PBE run on Bi2 Ca1 Mn1 (P4/nmm, No. 129), -1% (110) biaxial strain finished: density of states within about 0.2 eV of the Fermi energy = 0.321 states/eV per atom, highest spin magnetic moment among all atomic sites = 4.301 Bohr magnetons [measured: unstrained Bi2 Ca1 Mn1 (P4/nmm): ordered moment = 3.73 μB (for Mn, 10 K, neutron powder diffraction)]
SCAN run on Ga8 Sc1 Sr1 (C2/m, No. 12) (remark: doubtful) finished: density of states within about 0.2 eV of the Fermi energy = 0.370 states/eV per atom
RPBE run on B2 Ga2 N3 P1 (Cm, No. 8), at the lattice parameters of Al2B2N3P finished: calculated lowest direct band-gap energy E_dir = 1.443 eV
PBEsol run on Ca2 Cs1 K1 P2 (Pmmm, No. 47) finished: unit-cell parameter a = 3.978 Å, b = 6.387 Å, unit-cell parameter c = 8.220 Å, ρ = 2.497 g/cm^3, mean nearest-neighbour distance = 3.059 Å
PBE run on Ni2 Pd2 Pt3 (R3m, No. 160), at the lattice parameters of Co3Pd2Ni2 finished: magnetic moment per atom = 0.33 Bohr magnetons per atom
MACE-MPA-0 (machine-learned potential) run on In3 Ni1 (Immm, No. 71) finished: formation energy from the elements = -0.04 eV per atom
rev-vdW-DF2 run on ordered Sn0.25Ge0.75Se (Pm, No. 6) finished: unit-cell parameter a = 4.418 Å, b = 3.964 Å, unit-cell parameter c = 11.21 Å, ρ = 5.518 g/cm^3, mean nearest-neighbour distance = 2.615 Å, lattice angle β of the conventional cell = 90.46 °
PET-OMat-S (machine-learned potential) run on Mn (manganese) (Fm-3m, No. 225) finished: polycrystalline shear modulus in the Voigt-Reuss-Hill approximation = 60.37 GPa, Hill Young's modulus EH = 142.9 GPa, second-order elastic constant C11 = 96.37 GPa, second-order elastic constant C12 = 64.56 GPa, second-order elastic constant C44 = 134.4 GPa, Poisson's ratio νH in the Hill approximation = 0.183 [measured: Mn (I-43m): shear modulus = 79.43 GPa, Young's modulus = 208 GPa, Poisson's ratio = 0.24 (polycrystal, derived from measured elastic moduli)]
LDA run on ordered Ge0.5Si2.5N4 (Pm, No. 6) finished: electron band mass = 0.50 m_0
PBE run on TaO2F (P4/mmm) (remark: doubtful) finished: direction-averaged hole mass mh (harmonic mean) = 1.803 m_0
PBE+U run on RhSbCo2O6 (R3) finished: atomic volume = 11.1 Å³ per atom
WC run on S1 Se1 W1, two-dimensional (2D) nanosheet, under an in-plane biaxial strain of +2.4% (remark: doubtful) finished: EA = 4.41 eV
r²SCAN run on half-Heusler MnPtSb finished: second-order elastic constant C12 = 101.3 GPa, second-order elastic constant C44 = 45.21 GPa, highest spin magnetic moment among all atomic sites = 4.117 Bohr magnetons, Poisson's ratio νH in the Hill approximation = 0.361, polycrystalline P-wave velocity = 4.029 km s⁻¹, transverse wave speed cT in a polycrystalline solid = 1.879 km s⁻¹ [measured: ordered moment = 4.02 μB (for Mn, the spin part alone, by x-ray magnetic circular dichroism)]
PBE+D3(BJ) run on ordered W0.5Mo0.5S2 (P-6m2, No. 187), -1.5% (0001) biaxial strain finished: atomic volume = 16.9 Å³ per atom
LDA run on ordered Sn0.5Ge0.5O (P4/nmm, No. 129) (remark: doubtful) finished: direction-averaged hole mass mh (harmonic mean) = 0.674 m_0
GFN1-xTB (tight binding) run on ordered AlP0.375As0.625 (R3m, No. 160) finished: atomic volume = 21.5 Å³ per atom
PBEsol run on Ba1 Cl1 F1 (P4/nmm, No. 129), ε_biax = +2.25% in the (001) plane, all other strains zero finished: calculated lowest direct band-gap energy E_dir = 5.334 eV
PBE run on SrFeCO2 (P4/mmm), spins alternating (001) planes finished: unit-cell parameter a = 4.039 Å, unit-cell parameter c = 3.625 Å, ρ = 5.263 g/cm^3, mean nearest-neighbour distance = 2.076 Å
Stillinger-Weber (force field) run on ordered ZnS0.5Se0.5 (P-4m2, No. 115), +0.75% (001) biaxial strain finished: atomic volume = 21.6 Å³ per atom
PBEsol run on W (tungsten) (P6_3/mmc, No. 194) (remark: doubtful: the cell is unstable against strain in DFT) finished: second-order elastic constant C11 = 139.9 GPa, second-order elastic constant C12 = 664.6 GPa, second-order elastic constant C13 = 158.8 GPa, second-order elastic constant C33 = 467.0 GPa, second-order elastic constant C44 = -40.96 GPa
r²SCAN run on La2 O6 Sc1 Y1 (Amm2, No. 38) (remark: doubtful) finished: direction-averaged hole mass mh (harmonic mean) = 1.253 m_0
HSE06 run on CuAu-ordered GaAs0.5Sb0.5 (P-4m2, No. 115) finished: calculated bandgap = 0.67 eV [measured: GaAs0.5Sb0.5 (alloy, F-43m): band gap = 0.81 eV]
HSE06 run on geikielite (magnesium titanate) finished: calculated bandgap = 5.42 eV [measured: band gap = 3.7 eV (geikielite)]
r2SCAN+D3(BJ)-ATM run on As1 In3 Sb2 (Imm2, No. 44), +2.25% (001) biaxial strain finished: E_strained − E_unstrained = 6.343 meV per atom, ⟨σ∥⟩ (tension positive) = 1.369 GPa